formula & symmetry & system & method & remark & result & experiment \\
\hline
WMoO6 & Cmm2 & - & WC & doubtful: it includes the strain energy of another functional's geometry & formation energy from the elements -2.09 eV per atom & - \\
face-centered cubic Pd & - & - & PET-OMat-S (machine-learned potential) & - & volume per atom 15.3 Å³ per atom & volume = 14.71 Å³/atom (diffraction) \\
CaGa(100) surface & Cmcm & 5.9 Å thick & vdW-DF-cx & - & WF 2.15 eV & - \\
ZrSiC2(11-20) surface & P3m1 & 6.6 Å thick & PET-OMAD-S (machine-learned potential) & - & specific surface energy 1.28 J/m2 & - \\
CdO(001) surface & Fm-3m & 14.1 Å thick & PBEsol & - & near-Fermi-level density of states (DOS, window half-width ≈ 0.2 eV) 0.055 states/eV per atom & - \\
CdIn(110) surface & P4/nmm & 4.5 Å thick & PBE+D3 & - & calculated bandgap energy 0.00 eV & - \\
hexagonal InN(10-10) surface & - & 12.2 Å thick & HSE06 & - & ionisation energy 5.58 eV & - \\
rock salt InP(110) surface & Fm-3m & 5.9 Å thick & PBE+SOC & - & calculated bandgap energy 0.00 eV & bulk InP (phase not stated): band gap = 1.35 eV (direct, approximate) \\
ScAlN2 & P-3m1 & Sn atom occupying a Sc lattice site (Sn_Sc) (site 1 of 2), 1-in-12 replacement & r2SCAN & - & unit-cell edge length a 3.024 angstrom; c-axis length 14.90 angstrom; average nearest-neighbor distance at the 6-coordinate dopant site 2.189 angstrom; ΔV/V (per-atom volumes) 0.184 % & - \\
Si6CSnGe4 & Cm & - & PBE & doubtful: the cell and its end members may not have kept one structure & mixing energy relative to Si6CSn5 and Si6CGe5 in the Cm structure 17.38 meV per atom & - \\
GeAsSe & Pnna & - & PBEsol+D3(BJ) & doubtful: it includes the strain energy of another functional's geometry & formation energy from the elements -0.10 eV per atom & - \\
HfZrSi2 & P21/m & (100) surface, 10.6 Å film & PBE & - & ⟨dNN⟩ 2.618 angstrom; film thickness measured between the outermost atomic centers 9.081 angstrom; shortest interatomic distance 2.466 angstrom & - \\
monoclinic KO3Cl(010) surface & - & 8.4 Å thick & BLYP & - & electron affinity 1.27 eV & - \\
AgInSe2 & P4/nmm & neutral Ag vacancy, 32-atom cell, from the pure elements & r2SCAN & doubtful: it includes the strain energy of another functional's geometry & E_form 0.47 eV & - \\
NaYAgIn & - & (110) surface slab, t ≈ 8 Å, outermost In atoms replaced with Cd & PBEsol & - & WF 3.26 eV & - \\
WS2 & P63/mmc & sheet, 3 layers & PET-MAD-S 1.6+D3(BJ) (machine-learned potential) & - & cleavage energy 0.51 J/m2 & - \\
CoNiSi4(100) surface & C2/m & 12.3 Å thick & PBEsol & - & WF 4.94 eV & - \\
ScInN2 & R-3m & - & PBE & - & min. optical phonon freq. at Γ (imag. as negative) 123.8 cm-1 & - \\
Ga5P3As2 & R3m & (11-20) surface, 4.0 Å film & PBE & - & calculated lowest direct band-gap energy E_dir 1.924 eV & GaP0.6As0.4 (alloy, F-43m): smallest direct gap = 2.16 eV (polycrystal, 1e+17 carriers per cm³, 300 K, electroreflectance) \\
CoPd2Ni & Pmmm & - & PBEsol & - & magnetic moment 0.84 Bohr magnetons per atom & - \\
BiSbSeTe2 & R3m & sheet, 1 layer & r2SCAN+D3(BJ) & doubtful: differences from other cells or methods may come from unequal k-meshes, smearings or other settings & conduction-band effective mass 0.11 m0 & - \\
YPdGe & F-43m & - & PBE & - & near-Fermi-level density of states (DOS, window half-width ≈ 0.2 eV) 1.136 states/eV per atom; Fermi velocity averaged over the Fermi surface 2.594 10⁵ m/s & - \\
Ba2TiNbO6 & Fm-3m & - & PBEsol & - & calculated bandgap energy 0.00 eV & - \\
LaZnSbO & P4/nmm & (100) surface, 8.4 Å film & optB88-vdW & - & electron affinity 2.33 eV & - \\